Calculated properties

- orthorhombic Sn3GaAg4Sr2 [#21], La replacing Sr, 1 in 6: DFT (r2SCAN) (remark: doubtful: the k-mesh, or the interpolation on it, may be too coarse) length of lattice vector a 6.438 Å, b 6.453 Å, c-axis length 11.74 Å, change in average atomic volume -0.639 %
- chalcopyrite CdSiAs2 [#122], Bi replacing Cd, 12.5% Bi: DFT (r2SCAN) length of lattice vector a 6.029 Å, c-axis length 10.77 Å, ⟨dNN⟩ (dopant site, 4-fold coordination) 2.834 Å, change in average atomic volume 2.090 %
- HgTeSe2, nanosheet: hybrid DFT (HSE06) length of lattice vector a 3.991 Å, b 6.739 Å, separation of the outermost nuclei along the surface normal 2.898 Å
- orthorhombic VMgO3 [#63], Sb replacing Mg, 1 in 6: hybrid DFT (HSE06) length of lattice vector a 5.268 Å, b 10.15 Å, c-axis length 5.243 Å, ⟨dNN⟩ (dopant site, 5-fold coordination) 2.249 Å, change in average atomic volume 1.342 %
- Ta3Ir5 [Cmmm], Ni substituting for Ir (site 1 of 3), 1 in 20: DFT (r2SCAN) length of lattice vector a 7.674 Å, b 8.069 Å, c-axis length 3.972 Å, ⟨dNN⟩ (dopant site, 12-fold coordination) 2.750 Å, change in average atomic volume -0.449 %
- monoclinic Ag2NiCo5 [#8]: DFT-PBEsol length of lattice vector a 9.084 Å, b 2.587 Å, c-axis length 8.756 Å
- NaSrVF6 [P312]: DFT (r2SCAN) length of lattice vector a 5.514 Å, c-axis length 5.074 Å
- orthorhombic Al3InPAs3 [#25]: hybrid DFT (HSE06) length of lattice vector a 4.052 Å, b 4.052 Å, c-axis length 11.47 Å
- D022 TaAl3 [I4/mmm], Ti substituting for Al (site 1 of 2), 3.7% Ti: DFT (r2SCAN) length of lattice vector a 3.855 Å, c-axis length 8.472 Å, ⟨dNN⟩ (dopant site, 12-fold coordination) 2.827 Å, change in average atomic volume 0.619 %
- trigonal Sn3Ti2S6Se4 [#156]: r2SCAN+D3(BJ) length of lattice vector a 3.629 Å, c-axis length 29.93 Å
- HfAgZn [P-6m2]: DFT-PBEsol length of lattice vector a 4.520 Å, c-axis length 2.881 Å, volumetric mass density 11.46 g/cm³, mean nearest-neighbour distance 2.700 Å, smallest interatomic separation 2.610 Å
- NaAg2TlSe2 [P-3m1], As substituting for Se, 1 in 18: DFT (r2SCAN) length of lattice vector a 4.481 Å, c-axis length 8.397 Å, ⟨dNN⟩ (dopant site, 3-fold coordination) 2.553 Å, change in average atomic volume -0.401 %
- Al2CS [I-42d]: hybrid DFT (HSE06) length of lattice vector a 5.011 Å, c-axis length 9.669 Å, volumetric mass density 2.682 g/cm³, mean nearest-neighbour distance 2.059 Å, smallest interatomic separation 1.951 Å
- fergusonite NbLuO4 [#15]: DFT-PBEsol length of lattice vector a 6.941 Å, b 10.78 Å, c-axis length 5.026 Å, conventional unit-cell parameter β 131.7 degrees; vs expt.: a = 6.981, b = 10.827, c = 5.041 Å (single crystal, single-crystal X-ray diffraction, on the paper's own axes)
- orthorhombic MgSiN2, As replacing Si, 1 in 8: hybrid DFT (HSE06) length of lattice vector a 5.395 Å, b 6.431 Å, c-axis length 4.986 Å, ⟨dNN⟩ (dopant site, 4-fold coordination) 1.928 Å, change in average atomic volume 2.288 %
- trigonal Sn2ZrS6 [#162], I replacing S, 1 in 18: r2SCAN+D3(BJ) length of lattice vector a 6.432 Å, c-axis length 6.122 Å, ⟨dNN⟩ (dopant site, 3-fold coordination) 3.007 Å, change in average atomic volume 4.563 %
- monoclinic Y2OS2 [#14]: hybrid DFT (HSE06) length of lattice vector a 8.263 Å, b 6.872 Å, c-axis length 6.849 Å, volumetric mass density 4.465 g/cm³, mean nearest-neighbour distance 2.446 Å, conventional unit-cell parameter β 99.41 degrees; vs expt.: a = 8.255, b = 6.885, c = 6.853 Å (293 K, X-ray diffraction, on the paper's own axes)
- Mg4Co [C2/c]: DFT-PBEsol length of lattice vector a 7.868 Å, b 12.61 Å, c-axis length 5.103 Å, volumetric mass density 2.687 g/cm³, mean nearest-neighbour distance 2.615 Å, conventional unit-cell parameter β 130.3 degrees
- tetragonal Ga2AuZr [#123], Li replacing Ga, 1 in 16: DFT (r2SCAN) length of lattice vector a 4.184 Å, c-axis length 3.984 Å, ⟨dNN⟩ (dopant site, 12-fold coordination) 2.874 Å, change in average atomic volume -0.147 %
- Cd2ZnS2Se [Cm]: hybrid DFT (HSE06) length of lattice vector a 21.43 Å, b 4.095 Å, c-axis length 7.142 Å
- Ni3Fe [P63/mmc], Mn substituting for Fe, 1 in 6: DFT-PBEsol length of lattice vector a 4.948 Å, c-axis length 4.014 Å, ⟨dNN⟩ (dopant site, 12-fold coordination) 2.483 Å, change in average atomic volume 0.352 %
- trigonal SnPt3Sc2 [#164], Al replacing Sn, 1 in 6: DFT (r2SCAN) length of lattice vector a 4.610 Å, c-axis length 11.48 Å, ⟨dNN⟩ (dopant site, 14-fold coordination) 2.936 Å, change in average atomic volume -1.119 %
- 1T-HfTe2 [#164], Mg replacing Hf, 11.1% Mg: r2SCAN+rVV10 length of lattice vector a 3.978 Å, c-axis length 6.700 Å, ⟨dNN⟩ (dopant site, 6-fold coordination) 2.927 Å, change in average atomic volume -0.687 %
- tetragonal AgZr5 [#123]: DFT (r2SCAN) length of lattice vector a 3.206 Å, c-axis length 12.99 Å, volumetric mass density 7.018 g/cm³, mean nearest-neighbour distance 3.102 Å, smallest interatomic separation 3.029 Å